Simulation summary

Calculations on MgInAlO4 (space group R3m) (+2% uniaxial strain along [1-100]) with PBE yield an atomic volume of 12 Å3/atom.

With MACE-MPA-0 (machine-learned potential), we obtain for Mg2 Pt1 (space group Fm3̄m, no. 225) an atomic volume of 20 Å3/atom.

With PBE, we obtain for Ge1 O4 Sn1 (space group P2/c, no. 13) (under biaxial strain of -2% in the (001) plane) an atomic volume of 11 Å3/atom.

With PBE, we obtain for As1 Ru2 Si1 (space group Fm3̄m, no. 225) an atomic volume of 14 Å3/atom.

Calculations on Ruddlesden-Popper Sr2SnO4 (space group I4/mmm) (+2% biaxial strain in the (100) plane) with PET-OMAD-S (machine-learned potential) yield an atomic volume of 15 Å3/atom.

Calculations on Mo2 Ta2 W1 (space group Fmmm, no. 69) with EAM (force field) yield an atomic volume of 17 Å3/atom.

With PBEsol, we obtain for rock-salt CrN (remark: not the ground state) an atomic volume of 8 Å3/atom. When it is measured, the volume is 8.92 Å³/atom (diffraction).

With GFN1-xTB (tight binding), we obtain for Co3NiSi4 (space group R3) (-3% biaxial strain in the (0001) plane) an atomic volume of 11 Å3/atom.

Calculations on As1 Ga2 In3 N4 (space group R3m, no. 160) with PBE yield an atomic volume of 17 Å3/atom.

With PBEsol, we obtain for LiNbO2 (space group P63/mmc) (+1% biaxial strain in the (11-20) plane) an atomic volume of 10 Å3/atom. Experiment gives unstrained LiNbO2 (P63/mmc) a volume of 9.66 Å³/atom (diffraction).

With optB86b-vdW, we obtain for CsCl-type PdLi (space group Pm3̄m, no. 221) an atomic volume of 13 Å3/atom. In experiments on it, the volume is 13.31 Å³/atom (diffraction).

With PBE+U, we obtain for F2 O9 Pd2 V4 (space group C2/m, no. 12) an atomic volume of 12 Å3/atom.

With PET-OMAD-S (machine-learned potential), we obtain for cubic KCaF₃ an atomic volume of 17 Å3/atom.

Calculations on Mg1 O2 Sn1 (space group Imma, no. 74) (-3.6% [010] uniaxial strain) with r²SCAN+D3(BJ) yield an atomic volume of 16 Å3/atom.

With PBE+D3(BJ), we obtain for Bi₂Sr₂CaCu₂O₈ (Bi2212) (space group I4/mmm, no. 139) (at 1.5 GPa) an atomic volume of 14 Å3/atom.

With PBE, we obtain for C1 Hf2 O2 (space group I4̄m2, no. 119) (at 3 GPa) an atomic volume of 14 Å3/atom.

Calculations on La1 O1 Sb1 Zn1 (space group P4/nmm, no. 129) with LDA yield an atomic volume of 20 Å3/atom.

With PET-OMAD-S (machine-learned potential), we obtain for Mg5 Rb2 Sn3 (space group I4/mmm, no. 139) an atomic volume of 30 Å3/atom.

Calculations on Al5 Cu3 (space group Pm, no. 6) (+1% [100] uniaxial strain) with MACE-MPA-0 (machine-learned potential) yield an atomic volume of 14 Å3/atom.

With PBEsol, we obtain for Cr1 O6 Sr2 Ti1 (space group P4/mmm, no. 123) an atomic volume of 11 Å3/atom.

Calculations on Au2Cu2In3Sn (space group Pmm2) (-0.5% biaxial strain in the (001) plane) with PBE yield an atomic volume of 20 Å3/atom.

With r2SCAN, we obtain for Ba2 O6 Sn1 Ti1 (space group Amm2, no. 38) (-2% [001] uniaxial strain) an atomic volume of 13 Å3/atom.

With rigid-ion Morse (force field), we obtain for Mg2 O7 Zn5 (space group R3m, no. 160) (under biaxial strain of -0.5% in the (101̄0) plane) an atomic volume of 12 Å3/atom.

Calculations on C54 TiSi₂ (under biaxial strain of +3.6% in the (001) plane) with PBEsol yield an atomic volume of 15 Å3/atom. In experiments on unstrained TiSi2 (Fddd), the volume is 14.14 Å³/atom (diffraction).